Simulation summary

formula & space group & system & functional & result & expt. \\
\hline
La$_{4}$GeP$_{2}$Se & No. 2 & - & PBEsol & electronic density of states near the Fermi level (within about 0.4 eV) 0.356 states/eV per atom; E − E(P2/m ordering) 12.21 meV per atom & - \\
Ag3CuSn2 & Amm2 & - & PBEsol & formation energy per atom 0.03 eV atom⁻¹ & - \\
La$_{5}$CoSn & No. 123 & - & r2SCAN & formation energy per atom -0.28 eV atom⁻¹ & - \\
BaPbTi$_{2}$O$_{6}$ & No. 38 & - & HSE06 & calculated E$_{g}$ 3.57 eV & - \\
MnPt$_{4}$Fe$_{5}$ & No. 83 & - & r2SCAN & magnetization M 2.11 μB/atom & - \\
Ag$_{2}$SiS$_{3}$ & No. 14 & biaxial ε$_{∥}$ = +1%, (001) plane & r2SCAN & electron effective mass 0.26 m0 & - \\
thiourea (CH$_{4}$N$_{2}$S) phase VI & - & at 2 GPa & HSE06+D3 & calculated E$_{g}$ 4.32 eV & - \\
C16H22Br6F2N2Sn & P-1 & - & HSE06+D3 & calculated minimum direct energy gap 3.363 eV & optical gap 2.58 eV \\
YGe$_{3}$ & No. 139 & using the YSi$_{3}$ cell parameters & PBEsol & compression modulus 137 GPa & - \\
W$_{2}$O$_{5}$ & No. 15 & biaxial ε$_{∥}$ = -3%, (001) plane & PET-MAD-S 1.6 (machine-learned potential) & strain energy 22.41 meV per atom; average in-plane normal stress (+ tensile, − compressive) -9.051 GPa & - \\
ordered Ta$_{0.5}$Nb$_{0.5}$Mo$_{6}$ & No. 148 & - & PBEsol & cell volume per atom 15.6 Å3/atom & - \\
Sc$_{3}$Pd$_{2}$In$_{4}$ & No. 174 & - & r2SCAN & electronic density of states near the Fermi level (within about 0.2 eV) 0.325 states/eV per atom; polycrystalline shear modulus in the Voigt-Reuss-Hill approximation 50.40 GPa; Young's modulus (Voigt–Reuss–Hill average) 128.0 GPa; elastic stiffness coefficient c$_{11}$ 163.3 GPa; elastic stiffness coefficient c$_{12}$ 60.55 GPa; elastic stiffness coefficient c$_{13}$ 69.81 GPa & - \\